Calculated properties

Q: What does PBEsol give for CsGeI2Br [Pmmm, #47]?
A: The maximum first-shell I–neighbour separation r_max is 2.996 angstrom.

Task: estimate the PW91 result for CoAg3 [Pmm2] (-1.5% uniaxial strain along [100]).
Answer: magnetic moment per atom 0.44 μ_B/atom

Task: estimate the PBEsol result for an atomically thin sheet of NiBr2 (-2% uniaxial strain in its plane, at right angles to a shortest lattice vector).
Answer: mean nearest-neighbor separation 2.478 angstrom, out-of-plane distance between the outermost atoms 2.786 angstrom, smallest first-neighbour distance of nickel 2.478 angstrom, maximum first-shell Ni–neighbour separation r_max 2.499 angstrom and in-plane transverse strain 0.558 %

Q: What does PBE give for HoCoB4 [Pbam, #55]?
A: The a-axis lattice constant is 5.878 angstrom, the cell length b is 11.39 angstrom and the c-axis length is 3.367 angstrom.

Task: estimate the PBEsol result for Zr4Cr3N7 [C2/m, #12] (-2% uniaxial strain along [100]).
Answer: volume per atom 10.5 Å³/atom

Q: What does PBEsol give for CaPb2Ti3O9 [P4mm, #99]?
A: The volume per atom is 12.2 Å³/atom.

Q: What does PBE give for WMoO6 [Amm2] (at 6 GPa) (remark: doubtful)?
A: The minimum optical phonon frequency ω_min at the Γ point (imaginary modes negative) is 46.51 1/cm.

Q: What does PBEsol give for CoAl3 [Pm-3m, #221]?
A: The volume per atom is 13.3 Å³/atom.

Task: estimate the r2SCAN result for GdFe4Al8 [I4/mmm, #139] (-2.4% biaxial strain in the (001) plane).
Answer: electronic density of states near the Fermi level (within about 0.4 eV) 0.471 states/eV per atom, spin polarization ratio near the Fermi energy -37.96 % and maximum site-projected spin moment 6.960 Bohr magnetons

Q: What does r2SCAN give for an atomically thin sheet of SnGeS2 (on the lattice of SnGeSe2) (remark: doubtful)?
A: The conduction band minimum below the vacuum level is 3.64 eV.

Task: estimate the PBE result for Ca3MgF8 [Cmmm, #65] (-2% biaxial strain in the (010) plane).
Answer: strain energy 7.219 meV per atom and direction-averaged in-plane stress σ_ip (positive for tension) -4.052 GPa

Task: estimate the PBEsol result for MoP [P-6m2, #187] (-1.5% biaxial strain in the (0001) plane).
Answer: a-axis lattice constant 3.161 angstrom, c-axis length 3.204 angstrom, theoretical density 7.604 g cm⁻³, mean nearest-neighbor separation 2.428 angstrom, smallest first-neighbour distance of molybdenum 2.428 angstrom and maximum first-shell Mo–neighbour separation r_max 2.428 angstrom
Experimentally, unstrained MoP (WC type, hexagonal, P-6m2) has a = 3.23, c = 3.207 Å. Experimentally, unstrained MoP (hexagonal, P-6m2) has a density of 7.34 g/cm³ (298 K).

Q: What does HSE06 give for La2ScAlO6 [R-3, #148] (on the lattice of La2LuAlO6)?
A: The calculated energy band gap is 6.18 eV.

Q: What does PBE give for TiCo2Ni [R-3m, #166]?
A: The volume per atom is 11.7 Å³/atom.

Q: What does r2SCAN give for InAl6P5As2 [Imm2]?
A: The calculated energy band gap is 1.52 eV.

Task: estimate the PET-MAD-S 1.6 (machine-learned potential) result for Ba2PbSnO6 [P4/mmm, #123] (-1.5% biaxial strain in the (001) plane).
Answer: volume per atom 14.7 Å³/atom

Task: estimate the r2SCAN result for Ta2Si [I4/mcm].
Answer: electronic density of states near the Fermi level (within about 0.2 eV) 0.535 states/eV per atom

Q: What does MACE-MPA-0 (machine-learned potential) give for In3Te2S [I4/mmm]?
A: The volume per atom is 29.0 Å³/atom.

Task: estimate the LDA+SOC result for Ti3NbSi4 [Pmmm].
Answer: electronic density of states near the Fermi level (within about 0.2 eV) 0.615 states/eV per atom

Task: estimate the PBE+D3(BJ) result for CdI2-type HfSe2.
Answer: minimum optical phonon frequency ω_min at the Γ point (imaginary modes negative) 97.83 1/cm

Q: What does RPBE give for Cd3HgZn2S6 [Cm, #8] (+1.2% uniaxial strain along [100])?
A: The calculated direct gap E_g,dir is 1.263 eV.

Q: What does HSE06@PBE give for defect chalcopyrite ZnAl2Se4 (-3% uniaxial strain along [001], other dimensions held)?
A: The calculated energy band gap is 3.10 eV.
In the lab, unstrained ZnAl2Se4 (I-4) shows a band gap of 3.68 eV (single crystal, 10 K, direct, from A exciton series limit, E||c, excitonic reflection spectra).

Q: What does LDA give for CsLaTi2Se6 [P-6m2] (remark: doubtful: it includes the strain energy of another functional's geometry)?
A: The formation energy from the elements is -1.29 eV atom⁻¹.

Task: estimate the PBE result for orthorhombic tridymite (SiO2) [C222_1, #20] (+1% biaxial strain in the (001) plane).
Answer: a-axis lattice constant 5.085 angstrom, cell length b 8.991 angstrom, c-axis length 8.408 angstrom, theoretical density 2.076 g cm⁻³, mean nearest-neighbor separation 1.631 angstrom and smallest first-neighbour distance of oxygen 1.625 angstrom
In the lab, SiO2 (C2221) shows a = 5.034, b = 8.755, c = 8.212 Å (diffraction, on the paper's own axes). In the lab, unstrained SiO2 (α-tridymite, C2221) shows a density of 2.26 g/cm³ (natural mineral).